{"compound": "ZnAl₂GeN₄", "space_group": "Pmn2₁", "method": "HSE06 hybrid DFT", "calculated least direct gap [eV]": 4.40}
{"compound": "GeSi3", "space_group": "P-4m2", "method": "HSE06 hybrid DFT", "calculated least direct gap [eV]": 1.20}
{"compound": "alpha-Mn₂GeO₄", "method": "HSE06 hybrid DFT", "calculated least direct gap [eV]": 2.86, "calculated band gap with spin-orbit coupling [eV]": 2.84}
{"compound": "LiLa₂MoO₆", "space_group": "P2₁/c", "method": "HSE06 hybrid DFT", "calculated least direct gap [eV]": 1.64, "density [g/cm³]": 6.29, "energy above competing phases [meV/atom]": 28}
{"compound": "Ba₂HgO₃", "space_group": "R3̄m", "method": "HSE06 hybrid DFT", "calculated least direct gap [eV]": 3.56, "calculated band gap with spin-orbit coupling [eV]": 3.48, "density [g/cm³]": 6.39, "energy above competing phases [meV/atom]": 10}
{"compound": "CaGaH₅", "space_group": "P2₁", "method": "HSE06 hybrid DFT", "calculated least direct gap [eV]": 5.33, "calculated band gap with spin-orbit coupling [eV]": 5.25}
{"compound": "La₃BiO₆", "space_group": "R3̄", "method": "r2SCANh", "calculated least direct gap [eV]": 3.86, "calculated band gap with spin-orbit coupling [eV]": 3.43, "density [g/cm³]": 6.64, "energy above competing phases [meV/atom]": 64}
{"compound": "MgGeAs₂", "space_group": "I4̄2d", "method": "r2SCAN meta-GGA", "calculated least direct gap [eV]": 1.17}
{"compound": "KCaBr₃", "space_group": "Pnma", "method": "HSE06 hybrid DFT", "calculated least direct gap [eV]": 5.90}
{"compound": "BaZn(SeO₃)₂", "space_group": "P2₁/c", "method": "HSE06 hybrid DFT", "calculated least direct gap [eV]": 5.34, "calculated band gap with spin-orbit coupling [eV]": 5.24, "experimental value": "BaZn(SeO3)2 (monoclinic): optical gap = 3.8 eV"}
{"compound": "monoclinic Mo₉O₂₆", "space_group": "P2/c", "method": "HSE06 hybrid DFT", "calculated least direct gap [eV]": 0.12}
{"compound": "SmSF", "space_group": "P4/nmm", "method": "HSE06 hybrid DFT", "remark": "4f levels left out", "calculated least direct gap [eV]": 2.14, "experimental value": "band gap = 2.53 eV (optical absorption edge)"}
{"compound": "α-hexacelsian (BaAl₂Si₂O₈)", "method": "HSE06 hybrid DFT", "calculated least direct gap [eV]": 6.92}
{"compound": "CuZn₂AlS₄", "space_group": "I4̄", "method": "HSE06 hybrid DFT", "calculated least direct gap [eV]": 2.98, "density [g/cm³]": 3.76, "energy above competing phases [meV/atom]": 4}
{"compound": "Cd(C₄H₃O₂N₂)Cl·H₂O", "space_group": "P2₁/c", "method": "HSE06 hybrid DFT", "calculated least direct gap [eV]": 5.35, "calculated band gap with spin-orbit coupling [eV]": 5.35}
{"compound": "Ca₂Sn₂As₃P", "space_group": "C2", "method": "HSE06 hybrid DFT", "calculated least direct gap [eV]": 1.45}
{"compound": "CuAlSeS", "space_group": "I2₁2₁2₁", "method": "HSE06 hybrid DFT", "calculated least direct gap [eV]": 2.66, "calculated band gap with spin-orbit coupling [eV]": 2.64}
{"compound": "Rb₃Br₂Cl", "space_group": "I4/mmm", "method": "HSE06 hybrid DFT", "calculated least direct gap [eV]": 5.64}
{"compound": "BaZn2As2", "space_group": "P-3m1", "method": "HSE06 hybrid DFT", "calculated least direct gap [eV]": 1.04, "calculated band gap with spin-orbit coupling [eV]": 0.84, "experimental value": "BaZn2As2 (tetragonal ThCr2Si2-type (beta), I4/mmm): band gap = 0.23 eV (ceramic, four-probe dc conductivity)"}
{"compound": "CaVO₂", "space_group": "R3̄m", "method": "HSE06 hybrid DFT", "calculated least direct gap [eV]": 3.33}
{"compound": "Ca₂Ge₂As₃P", "space_group": "C2", "method": "HSE06 hybrid DFT", "calculated least direct gap [eV]": 1.70, "calculated band gap with spin-orbit coupling [eV]": 1.18, "density [g/cm³]": 3.98, "energy above competing phases [meV/atom]": 108}
{"compound": "Rb₂Sn₂Te₃", "space_group": "C2/c", "method": "HSE06 hybrid DFT", "calculated least direct gap [eV]": 1.07, "calculated band gap with spin-orbit coupling [eV]": 0.99}
{"compound": "Sc₂Si₂O₇", "space_group": "P2₁/c", "method": "HSE06 hybrid DFT", "calculated least direct gap [eV]": 6.72}
{"compound": "Ag₂GeS₃", "space_group": "Cmc2₁", "method": "HSE06+D3", "calculated least direct gap [eV]": 1.96, "calculated band gap with spin-orbit coupling [eV]": 1.76, "density [g/cm³]": 4.94, "energy above competing phases [meV/atom]": 8, "experimental value": "smallest direct gap = 2.13 eV (powder, UV-vis diffuse reflectance), band gap = 1.98 eV (optical absorption edge), density = 4.828 g/cm³ (orthorhombic, calculated from lattice parameters, X-ray)"}
{"compound": "CaHf(BO3)2", "space_group": "R-3", "method": "HSE06 hybrid DFT", "calculated least direct gap [eV]": 6.99, "calculated band gap with spin-orbit coupling [eV]": 6.98}
{"compound": "SrPbCdO4", "space_group": "P2/m", "method": "HSE06 hybrid DFT", "calculated least direct gap [eV]": 2.36, "calculated band gap with spin-orbit coupling [eV]": 2.14, "density [g/cm³]": 7.76, "energy above competing phases [meV/atom]": 18}
{"compound": "MgCd4S5", "space_group": "I-4", "method": "HSE06 hybrid DFT", "calculated least direct gap [eV]": 2.59, "calculated band gap with spin-orbit coupling [eV]": 2.57}
{"compound": "monoclinic NiP₂", "method": "HSE06 hybrid DFT", "calculated least direct gap [eV]": 1.50, "experimental value": "optical gap = 0.73 eV (300 K, direct)"}
{"compound": "Cd₂Sn₂SbAs₃", "space_group": "C2", "method": "HSE06 hybrid DFT", "calculated least direct gap [eV]": 0.18, "calculated band gap with spin-orbit coupling [eV]": 0.06}
{"compound": "AgMg₂InS₄", "space_group": "Cm", "method": "HSE06 hybrid DFT", "calculated least direct gap [eV]": 1.75, "calculated band gap with spin-orbit coupling [eV]": 1.73}
{"compound": "Li₂Sn₃(P₂O₇)₂", "space_group": "P1̄", "method": "HSE06 hybrid DFT", "calculated least direct gap [eV]": 4.31, "calculated band gap with spin-orbit coupling [eV]": 3.87, "density [g/cm³]": 3.46, "energy above competing phases [meV/atom]": 63}
{"compound": "MgScAlO4", "space_group": "C2/m", "method": "HSE06 hybrid DFT", "calculated least direct gap [eV]": 6.09}